When FeGd<sub>3</sub>O<sub>6</sub> [Cmc2<sub>1</sub>] is calculated with PBE+U, the mean atomic volume is 14 A^3/atom. When unstrained SiC (6-layer polytype, P63mc) is measured, the volume is 10.36 Å³/atom (diffraction). When 6H-SiC [P63mc] (-1% biaxial strain in the (0001) plane) is calculated with PET-OMat-S+D3(BJ) (machine-learned potential), the mean atomic volume is 10 A^3/atom. We ran vdW-DF on Cu<sub>3</sub>NaO<sub>2</sub> [R-3m] (external pressure of 10 GPa) and found that its mean atomic volume is 14 A^3/atom. When NbZrCN [P4/mmm] (uniaxial strain ε = -1% along [001]) is calculated with PBEsol, the mean atomic volume is 11 A^3/atom. We ran PBEsol on Ni<sub>9</sub>Fe<sub>2</sub>Mn [P4/mmm] ((001) in-plane biaxial strain of -0.8%) and found that its mean atomic volume is 11 A^3/atom. We ran PBEsol on LaYTaNbO8 [P2] and found that its mean atomic volume is 13 A^3/atom. We ran PBEsol on NiTiGe<sub>2</sub> [Pmn2<sub>1</sub>] ((001) in-plane biaxial strain of -2.25%) and found that its mean atomic volume is 14 A^3/atom. When CdBeF4 [Cmmm] is calculated with PBE+U, the mean atomic volume is 12 A^3/atom. When Cu<sub>2</sub>IrReN<sub>6</sub> [R-3] is calculated with LDA, the mean atomic volume is 10 A^3/atom. When SnSiGe<sub>2</sub>O<sub>8</sub> [P-1] ((001) in-plane biaxial strain of +0.5%) is calculated with PBEsol, the mean atomic volume is 10 A^3/atom. In the lab, unstrained ZnIn2S4 (Fd-3m) shows a volume of 21.21 Å³/atom (diffraction). We ran LDA on ZnIn2S4 [Fd-3m] (-1.6% uniaxial strain along [111]) and found that its mean atomic volume is 20 A^3/atom. When K<sub>6</sub>OBr<sub>4</sub> [R-3c] is calculated with PET-MAD-S 1.6 (machine-learned potential), the mean atomic volume is 33 A^3/atom.